Simulation summary

Pd3InSi4 in P-62m
functional: DFT (r2SCAN)
volume: 17 Å³ per atom

Cs$_{2}$SnGeCl$_{6}$ in R3m, no. 160
functional: HSEsol
volume: 33 Å³ per atom

LiBe2AlO4 in R-3m
functional: DFT (r2SCAN)
volume: 7 Å³ per atom

Ag$_{2}$MgGeS$_{4}$ in Pc, no. 7
functional: DFT (r2SCAN)
volume: 22 Å³ per atom

ScFe$_{2}$Si$_{2}$ in Pbcm, no. 57
functional: DFT (r2SCAN)
volume: 13 Å³ per atom
lab value: volume 13.44 Å³/atom (diffraction)

La$_{6}$In$_{2}$BCl in Fm$\bar{3}$m, no. 225
functional: HSEsol
volume: 31 Å³ per atom

Ba$_{4}$Ni$_{2}$O$_{7}$ in C2/m, no. 12
functional: DFT (r2SCAN)
volume: 16 Å³ per atom

BiCuSe$_{2}$ in P3m1, no. 156
functional: r²SCAN+rVV10
volume: 24 Å³ per atom

PtS in R$\bar{3}$c, no. 167
functional: hybrid DFT (HSE06)
volume: 23 Å³ per atom
lab value: PtS (P42/mmc): volume 18.36 Å³/atom (diffraction)

Sn$_{3}$SbAs in P6$_{3}$/mmc, no. 194
functional: r²SCAN+rVV10
volume: 28 Å³ per atom

W$_{4}$Si$_{3}$ in P4/nmm, no. 129
functional: DFT (r2SCAN)
volume: 14 Å³ per atom

Sc$_{2}$CO in R$\bar{3}$m, no. 166
functional: DFT (r2SCAN)
volume: 12 Å³ per atom